ZrTi2O6 (C2), neutral vacancy on the oxygen sublattice (V_O) (site 2 of 3), 36-atom supercell
functional: evGW@r²SCAN
remark: doubtful
calculated widest gap in the density of states around EF: 4.476 eV

1T-hafnium diselenide (P-3m1)
functional: HSE06
calculated widest gap in the density of states around EF: 1.167 eV
calculated electronic gap between occupied and empty levels: 1.167 eV
expt.: band gap 1.13 eV

A-type lanthana, germanium atom occupying an oxygen lattice site (Ge_O) (6-fold site), substituted fraction x = 1/18
functional: PBEsol
remark: doubtful
calculated widest gap in the density of states around EF: 1.020 eV
expt.: undoped La2O3 (P-3m1): band gap 6.0 eV

CsAuTe (Pmma), neutral cesium on the gold site (Cs_Au), 24-atom supercell
functional: DD-RSH-CAM+SOC
calculated widest gap in the density of states around EF: 2.635 eV
calculated electronic gap between occupied and empty levels: 2.635 eV

In2Ga4P5As (P3m1)
functional: PBEsol
calculated widest gap in the density of states around EF: 0.722 eV
calculated electronic gap between occupied and empty levels: 0.722 eV

ordered Mg0.75Hg0.25S (Pmn2_1), phosphorus atom occupying a sulfur lattice site (P_S) (site 1 of 3), substituted fraction x = 1/16
functional: HSE06
calculated widest gap in the density of states around EF: 1.510 eV
calculated electronic gap between occupied and empty levels: 1.358 eV
total magnetic moment per cell: 1 Bohr magnetons
highest spin moment of any atom: 0.318 Bohr magnetons

Li2VF6 (P4_2/mnm), neutral interstitial lithium (Li_i), 36-atom supercell
functional: HSE06
remark: doubtful
calculated widest gap in the density of states around EF: 2.458 eV

Ca4NBiSe (Cmcm), neutral Ca vacancy (site 3 of 3), 28-atom cell
functional: vdW-DF3-opt1
calculated widest gap in the density of states around EF: 0.944 eV
calculated electronic gap between occupied and empty levels: 0.000 eV

AgCu2PS4 (Pmn2_1)
functional: HSE06
calculated widest gap in the density of states around EF: 2.480 eV
calculated electronic gap between occupied and empty levels: 2.480 eV

MgCd2Zn3Te6 (Pmm2), neutral vacancy on the tellurium sublattice (V_Te) (site 6 of 6), 24-atom supercell
functional: AM05
calculated widest gap in the density of states around EF: 1.115 eV
calculated electronic gap between occupied and empty levels: 1.115 eV

ordered PtS0.75Se1.25, bismuth atom occupying a platinum lattice site (Bi_Pt) (site 4 of 4) in a sheet, 8.33% Bi doping
functional: HSE06
remark: doubtful
calculated widest gap in the density of states around EF: 0.726 eV

Zn6S5Se (C222), neutral vacancy on the sulfur sublattice (V_S) (site 2 of 3), 24-atom supercell
functional: HSE06
calculated widest gap in the density of states around EF: 2.509 eV
calculated electronic gap between occupied and empty levels: 2.509 eV

K2NaI3 (Immm)
functional: DD-r²SCANH
calculated widest gap in the density of states around EF: 6.205 eV
calculated electronic gap between occupied and empty levels: 6.205 eV

Rb2CdFCl3 (Immm)
functional: HSE06
calculated widest gap in the density of states around EF: 4.938 eV
calculated electronic gap between occupied and empty levels: 4.938 eV

Ga7P5As2 (Imm2), Pb substituting for Ga (site 4 of 4), 1 in 14
functional: HSE06
calculated widest gap in the density of states around EF: 0.880 eV
calculated electronic gap between occupied and empty levels: 0.000 eV

Cd4ZnSe4Te (Cm)
functional: PBEsol
calculated widest gap in the density of states around EF: 0.347 eV
calculated electronic gap between occupied and empty levels: 0.347 eV

ordered Ga0.5Al0.5As (P3m1), beryllium atom occupying an aluminum lattice site (Be_Al) (site 3 of 3), substituted fraction x = 1/9
functional: r²SCAN
calculated widest gap in the density of states around EF: 1.270 eV
calculated electronic gap between occupied and empty levels: 0.000 eV

Sc2Sb2Se3Te3, lead atom occupying an antimony lattice site (Pb_Sb) (3-fold site) in a sheet, 25% Pb doping
functional: HSE06
calculated widest gap in the density of states around EF: 0.633 eV
calculated electronic gap between occupied and empty levels: 0.000 eV

ordered BeS0.5Se0.5 (I-42d), antimony atom occupying a sulfur lattice site (Sb_S), substituted fraction x = 1/8
functional: r²SCAN
calculated widest gap in the density of states around EF: 1.532 eV
calculated electronic gap between occupied and empty levels: 0.000 eV

RbKAgP (Amm2), cesium atom occupying a rubidium lattice site (Cs_Rb), substituted fraction x = 1/8
functional: HSE06
calculated widest gap in the density of states around EF: 1.708 eV
calculated electronic gap between occupied and empty levels: 1.708 eV

ordered Zr0.75Ti0.25S2, 2D sheet
functional: PBEsol
calculated widest gap in the density of states around EF: 0.565 eV
calculated electronic gap between occupied and empty levels: 0.565 eV

Ge13Si (R3)
functional: PBEsol+D3
calculated widest gap in the density of states around EF: 0.204 eV
calculated electronic gap between occupied and empty levels: 0.204 eV

scheelite lutetium orthovanadate, selenium atom occupying an oxygen lattice site (Se_O), 6.25% Se doping
functional: HSE06
calculated widest gap in the density of states around EF: 2.274 eV
calculated electronic gap between occupied and empty levels: 2.274 eV
expt.: undoped LuVO4 (I41/amd): band gap 3.79 eV (normal-incidence reflectance maximum)

Rb11SrK4Zn8Ge8 (Cm)
functional: HSE12s
remark: doubtful
calculated widest gap in the density of states around EF: 0.433 eV

In5Ga2AlN8 (P3m1), Cd substituting for In (site 1 of 5), 1 in 20
functional: HSE06
remark: doubtful: the k-mesh, or the interpolation on it, may be too coarse
calculated widest gap in the density of states around EF: 1.095 eV

ordered Ge0.125Si0.875 (P1), neutral interstitial germanium (Ge_i), 32-atom supercell
functional: HSE06
calculated widest gap in the density of states around EF: 0.919 eV
calculated electronic gap between occupied and empty levels: 0.000 eV

SrAg2S2 (Fddd), sodium atom occupying a strontium lattice site (Na_Sr), substituted fraction x = 1/6
functional: HSE06
calculated widest gap in the density of states around EF: 2.806 eV
calculated electronic gap between occupied and empty levels: 0.000 eV

ZnGa2SSe3 (P1), neutral vacancy on the selenium sublattice (V_Se) (site 2 of 3), 35-atom supercell
functional: HSE06
calculated widest gap in the density of states around EF: 2.570 eV
calculated electronic gap between occupied and empty levels: 2.570 eV

CaH2PbO2Br2 (Cm)
functional: GW (G0W0@r²SCAN)
calculated widest gap in the density of states around EF: 4.800 eV
calculated electronic gap between occupied and empty levels: 4.800 eV

LaCu2BiO2Se2 (P4mm), arsenic atom occupying a selenium lattice site (As_Se) (site 2 of 2), substituted fraction x = 1/8
functional: HSE06
calculated widest gap in the density of states around EF: 0.398 eV
calculated electronic gap between occupied and empty levels: 0.000 eV
highest spin moment of any atom: 0.138 Bohr magnetons

AgNCO (Cmcm), Na substituting for Ag, 8.33% Na
functional: DD-r²SCANH
calculated widest gap in the density of states around EF: 4.530 eV
calculated electronic gap between occupied and empty levels: 4.530 eV
expt.: undoped AgNCO (Cmcm): optical gap 4.0 eV (optical)

Ra2CaBi2 (Cc), cesium atom occupying a radium lattice site (Cs_Ra) (5-fold site), substituted fraction x = 1/12
functional: HSE06
calculated widest gap in the density of states around EF: 1.028 eV
calculated electronic gap between occupied and empty levels: 0.000 eV